Computed values

SrRh4P3 [P4/mmm] / r2SCAN / average volume per atom: 17 A^3/atom
BiAuSrBa [F4̄3m] / r2SCAN+rVV10 / theoretical band gap E_g: 0.7 eV
orthorhombic FeLuO₃ [Pnma] / r2SCANh / net magnetization: 0.0 μ_B/atom; vs measured: saturation moment per atom = 0.0108 μB (orthoferrite, in a saturating field, weak ferromagnetic moment of canted antiferromagnet)
RuW₂B₂ [Immm] / r2SCAN / formation energy from the elements: -0.3 eV per atom
NaH₂F₃ [P1̄] / r2SCAN+rVV10 / theoretical minimum direct energy gap: 8.24 eV
PdRhEu [P4₁22] / r2SCAN / shear modulus of elasticity: 50 GPa / Young's modulus (Y): 131 GPa
SnNi₄Mn [F4̄3m] / r2SCAN / formation energy from the elements: -0.1 eV per atom
Li2Ba2Ir2O9 [P-3m1] / r2SCAN / average volume per atom: 13 A^3/atom
tin(II) oxide [P2₁3] / an optimally tuned hybrid (PBE-based) / tuned short-range exact-exchange mixing parameter: 32.3 % / Wannier spread Ω of the orbital used for tuning: 2.53 Å²
DyLiS₂ [P6₃mc] / vdW-DF3-opt2 / D_calc: 4.85 g cm⁻³ / energy relative to competing phases: 25 meV atom⁻¹
CrScN₂ [C2/c] / HSE06 / theoretical minimum direct energy gap: 2.74 eV
potassium monoferrite [I4̄2d] / PBE / maximum local moment m_max: 3.20 Bohr magnetons / magnetization: 0.00 T / energy of the lowest non-ferromagnetic order relative to the ferromagnetic state: -639.7 meV per magnetic atom; vs measured: KFeO2 (Pbca): ordered moment = 3.91 μB (for Fe, neutron powder diffraction)